SrCaN4 (C2); r2SCAN meta-GGA; ΔHf -0.61 eV per atom
Y3As4 (I-43d); MS0 (remark: doubtful: it includes the strain energy of another functional's geometry); ΔHf -1.16 eV per atom
YV₂O₆ (P3̄1m); r2SCAN meta-GGA; ΔHf -3.00 eV per atom
PrNiGe (P6₃/mmc); PET-OMat-S (machine-learned potential) (remark: doubtful: it relaxed to a cell whose proportions differ from the given one's by over 8%); ΔHf -0.69 eV per atom
Ga₂Al₃NSb₄ (R3m); SevenNet-l3i5 (machine-learned potential); ΔHf -0.04 eV per atom
BAl₃P₂As₂ (Cmm2); GGA-PBEsol; ΔHf -0.28 eV per atom
Hf₃Co₂Cu₃ (P6̄2m); r2SCAN meta-GGA; ΔHf -0.19 eV per atom
CoV₂Si₂ (P4/mbm); r2SCAN meta-GGA; ΔHf -0.45 eV per atom
RuCuAl (Imma); DFT-LDA (remark: doubtful: it includes the strain energy of another functional's geometry); ΔHf -0.10 eV per atom
U₂Pt₂Sn (P4/mbm); r2SCAN meta-GGA (remark: doubtful: it includes the strain energy of another functional's geometry); ΔHf -0.80 eV per atom
Fe5Co3 (I4/mmm); BLYP (remark: doubtful: it includes the strain energy of another functional's geometry); ΔHf -0.04 eV per atom
MgZrZn (P4/nmm); DFT-LDA (remark: doubtful: it includes the strain energy of another functional's geometry); ΔHf -0.13 eV per atom
Pb4CdTe5 (Immm); DFT-LDA (remark: doubtful: it includes the strain energy of another functional's geometry); ΔHf -0.32 eV per atom
Ta₂AuNiCu₂In₂ (P4̄m2); SevenNet-l3i5 (machine-learned potential) (remark: doubtful: it relaxed to a cell whose proportions differ from the given one's by over 8%); ΔHf 0.01 eV per atom
GeBi₂S₂Te₂ (Pmm2); r2SCAN meta-GGA; ΔHf -0.14 eV per atom
Y₃Ni₂Au₃ (P6̄2m); r2SCAN meta-GGA; ΔHf -0.72 eV per atom
BiSb3Se6 (C2/c); r2SCAN meta-GGA (remark: doubtful: it includes the strain energy of another functional's geometry); ΔHf -0.01 eV per atom
Mg₂TaO₃ (P3̄m1); DFT-LDA (remark: doubtful: it includes the strain energy of another functional's geometry); ΔHf -2.62 eV per atom
Mo₄CrAlN₂ (P6̄m2); GGA-PBEsol; ΔHf -0.14 eV per atom
YPt2Sn (P63/mmc); HSE06 hybrid DFT (remark: doubtful: it includes the strain energy of another functional's geometry); ΔHf -1.20 eV per atom
SrCaMgH₆ (P3m1); WC; ΔHf -0.56 eV per atom
NaAuCl₄ (C2/c); DFT-LDA (remark: doubtful: it includes the strain energy of another functional's geometry); ΔHf -0.97 eV per atom
L10 FePt (P4/mmm); DFT-LDA (remark: doubtful: it includes the strain energy of another functional's geometry); ΔHf -0.13 eV per atom [experiment: formation enthalpy -45.9 kJ/mol, or -0.238 eV per atom (give or take 0.02)]
CoAgBi₆ (R3̄); HSE06 hybrid DFT; ΔHf 0.23 eV per atom